Experiment gives bulk Si3N4 (amorphous) a band gap of 5.0 eV (approximate value). With HSE06@PBE, we obtain for the (0001) surface of beta-Si3N4 in P63/m (7.3 Å film) a calculated E_gap of 3.35 eV.
Calculations on the (010) surface plane of ordered W₀.₇₅Mo₀.₂₅ in Cmmm (4.4 Å film) with PBE yield a calculated E_gap of 0.00 eV.
As measured, NbP (I41md) has a band gap of 0 eV (a metal, no gap). With r²SCAN+rVV10, we obtain for NbP in I4₁md a calculated E_gap of 0.00 eV.
Calculations on the (100) surface plane of Hf₂Ni₂Al in P4/mbm (3.5 Å film) with PBE yield a calculated E_gap of 0.00 eV.
With HSE06@PBE, we obtain for the (010) surface plane of CaHgF₄ in Cmmm (11.1 Å film) a calculated E_gap of 3.82 eV.
Experiment gives bulk ZnO (P63mc) a band gap of 3.44 eV (0 K, direct). Calculations on the (10-10) surface of wurtzite ZnO in P63mc (5.7 Å film) with PBE+D3 yield a calculated E_gap of 1.31 eV.
With PBE, we obtain for the (0001) surface plane of β-Ge₃N₄ (6.2 Å film) a calculated E_gap of 1.25 eV.
Calculations on the (101̄0) surface plane of MnNbP₂ in P3̄m1 (8.5 Å film) with PBEsol yield a calculated E_gap of 0.00 eV.
Experimentally, bulk ZrO2 (P21/c) has a band gap of 5.5 eV. With PBE0@PBE, we obtain for the (001) surface plane of monoclinic ZrO₂ (5.3 Å film) a calculated E_gap of 6.58 eV.
With r²SCAN, we obtain for the (100) surface plane of Pd₂Au₃Ag in C2/m (6.9 Å film) a calculated E_gap of 0.00 eV.
With revPBE, we obtain for a film with its surfaces parallel to the (0001) planes of VSi₂ (about 8 Å thick, with W for the outermost V) a calculated E_gap of 0.00 eV.
In the lab, bulk TiGe2 (Fddd) shows a band gap of 0 eV (metallic, no gap). Calculations on the (010) surface plane of TiGe₂ in Immm (7.0 Å film) with r²SCAN yield a calculated E_gap of 0.00 eV.
Calculations on KNaH₂SeS in Pm with PBE yield a calculated E_gap of 2.54 eV.
With LDA, we obtain for ordered Zr₀.₅Ti₀.₅SiO₄ in P3 a calculated E_gap of 4.06 eV.
In the lab, In2Ge2O7 (C2/m) shows a band gap of 4.43 eV. With HSE06, we obtain for thortveitite-type In2Ge2O7 in C2/m a calculated E_gap of 3.47 eV.
Experiment gives SiSe2 (phase not stated) a band gap of 2.4 eV. Calculations on SiSe2 in C2/c with HSE06@PBE yield a calculated E_gap of 2.63 eV.
Calculations on the (100) surface plane of MnFeCo in I4mm (4.2 Å film) with PBEsol yield a calculated E_gap of 0.00 eV.
With PBE, we obtain for the (11-20) surface of Li3InGa in R3m (11.5 Å film) a calculated E_gap of 0.00 eV.
Calculations on the (11-20) surface of GaAlN2 in P3m1 (4.7 Å film) with HSE06@PBE yield a calculated E_gap of 2.85 eV.
When bulk CuSe2 (Pa-3) is measured, the band gap is 0 eV (a metal, no gap). With revPBE, we obtain for the (100) surface plane of orthorhombic CuSe₂ (12.7 Å film) a calculated E_gap of 0.00 eV.
With LDA, we obtain for the (110) surface plane of ordered Hf₀.₅Ti₀.₅Se₂ in I4₁/amd (6.2 Å film) a calculated E_gap of 0.83 eV.
With LDA, we obtain for a free-standing 2D crystal of portlandite (CaH₂O₂) (3 layers) a calculated E_gap of 4.17 eV.
When BiTeCl (P63mc) is measured, the band gap is 0.77 eV (an absorption edge that doping may raise slightly, at 5 K, by infrared transmission, on thin flakes). With HSE06@PBE, we obtain for a sheet of BiTeCl in P63mc (3 layers) (remark: doubtful: the step to a band edge, which was taken from another method's bands, may not hold here) a calculated E_gap of 1.01 eV.
Calculations on the (112̄0) surface plane of Sr₂AgAuBi₂ in P6̄m2 (7.4 Å film) with HSE06+D3(BJ) (remark: doubtful: the step to a band edge, which was taken from another method's bands, may not hold here) yield a calculated E_gap of 0.00 eV.